{"compound": "HfSe2", "space_group": "R-3m", "method": "sX-LDA", "computed energy gap [eV]": 0.66, "experiment": "HfSe2 (P-3m1): band gap 1.1 eV"}
{"compound": "Cs3RbS2", "space_group": "P-4m2", "system": "external pressure of 0.5 GPa", "method": "DFT-r2SCAN", "computed energy gap [eV]": 2.29}
{"compound": "MgRh2", "space_group": "Fd-3m", "method": "DFT-HSE06", "computed energy gap [eV]": 0.00}
{"compound": "Al2SnO5", "space_group": "Cmcm", "method": "HLE17", "computed energy gap [eV]": 3.98}
{"compound": "SnPb4S2Te3", "space_group": "Cm", "method": "N12-SX", "computed energy gap [eV]": 0.71}
{"compound": "Ca2In2S5", "space_group": "P-3m1", "system": "-0.8% (0001) biaxial strain", "method": "DFT (LDA)", "computed energy gap [eV]": 0.53}
{"compound": "SrPtP", "space_group": "P-6m2", "method": "DFT-HSE06", "computed energy gap [eV]": 0.00}
{"compound": "RbScTe2", "space_group": "R-3m", "system": "uniaxially strained by +0.5% along [1-100]", "method": "DD-RSH-CAM+SOC", "computed energy gap [eV]": 1.69}
{"compound": "HfCuAl2", "space_group": "C2/m", "method": "DFT-PBEsol", "computed energy gap [eV]": 0.00}
{"compound": "Sn2Se2S", "space_group": "Pm", "method": "DFT-HSE06", "computed energy gap [eV]": 0.00}
{"compound": "Al2In2P3Sb", "space_group": "Pmm2", "method": "DFT (LDA)", "computed energy gap [eV]": 0.84}
{"compound": "Cd2Zn3O5", "space_group": "R3m", "method": "r²SCANh", "computed energy gap [eV]": 0.93, "experiment": "Cd0.4Zn0.6O (alloy, wurtzite, P63mc): optical gap 2.95 eV (direct, electrodeposited polycrystalline film, optical transmission)"}
{"compound": "BaPd2Sn2", "space_group": "C2/m", "system": "uniaxially strained by +0.8% along [100]", "method": "DFT-r2SCAN", "computed energy gap [eV]": 0.00}
{"compound": "β-Ga2O3", "space_group": "C2/m", "system": "external pressure of 10 GPa", "method": "DFT-HSE06", "computed energy gap [eV]": 4.53, "experiment": "Ga2O3 (β, C2/m) at ambient pressure: band gap 4.85 eV (approximate)"}
{"compound": "ZrSi2C3", "space_group": "Imm2", "method": "evGW@r²SCAN", "computed energy gap [eV]": 0.85}
{"compound": "Hf2TaSe4Te2", "space_group": "P3m1", "system": "+0.5% uniaxial strain along [1-100]", "method": "vdW-DF-cx", "computed energy gap [eV]": 0.00}